DFT results

monoclinic O3Sn2 (P21/c)
functional: r²SCAN
formation energy: -1.6 eV per atom

trigonal ordered CdS0.5Te0.5 (P3m1)
functional: GGA-PBEsol
formation energy: -0.4 eV per atom

hexagonal Ba3Mn2O9W (P63/mmc)
functional: PBE+U
magnetic moment: 0.5 μB per atom

cubic AuMg2Sn (F-43m)
functional: GGA-PBEsol
formation energy: -0.2 eV per atom

tetragonal O5V2 (I4/mmm)
functional: GGA-PBEsol
lattice constant a: 4.934 Å
lattice constant c: 8.749 Å
density: 2.836 g/cm³
mean distance to the nearest neighbour: 1.776 Å
measured: O5V2 (Pmmn): density 3.4 g/cm³ (given as relative density)

Mo3ReS8 (Imm2), -1% biaxial strain in the (001) plane
functional: GFN1-xTB (tight binding)
remark: doubtful: it relaxed to a cell whose proportions differ from the given one's by over 8%
density of states within about 0.4 eV of the Fermi level: 0.232 states/eV per atom
energy relative to the unstrained cell: 1.144 meV/atom
mean in-plane stress, positive in tension: -1.042 GPa

tetragonal ordered Sn0.25Si0.25Ge0.5 (P-4m2), -2% uniaxial strain parallel to [100]
functional: DFT-LDA
lowest optical phonon at the zone centre (negative if imaginary): 58.49 cm⁻¹

trigonal ordered CdSe0.5Te0.5 (P3m1)
functional: Stillinger-Weber (force field)
volume: 31 Å³ per atom

Cl2Co, sheet, biaxially strained in plane by +1.2%
functional: HSE
largest spin moment on one atom: 2.685 μB

TaMoSe3Te (P3m1)
functional: PBE+rVV10L
density of states within about 0.2 eV of the Fermi level: 0.459 states/eV per atom

Cs2FI (R-3m), at 3 GPa
functional: PBE0@PBE
calculated band gap: 5.5 eV

CdMg4O5 (I-4m2), -1.6% biaxial strain in the (001) plane
functional: GGA-PBEsol
electron effective mass: 0.35 electron masses

trigonal C2HfSi (P3m1)
functional: DFT-LDA
remark: doubtful: it includes the strain energy of another functional's geometry
formation energy: -0.1 eV per atom

CsPbI2Br perovskite (P4/mmm)
functional: GW (G0W0 from LDA)
calculated band gap: 2.3 eV

tetragonal CuIr2Ni (I4/mmm)
functional: GGA-PBE
resistivity times mean free path, ρλ (in the basal plane): 5.469 10⁻¹⁶ Ω m²
resistivity times mean free path, ρλ (along c): 7.164 10⁻¹⁶ Ω m²

trigonal Te
functional: GGA-PBE
calculated band gap: 0.2 eV
measured: band gap 0.33 eV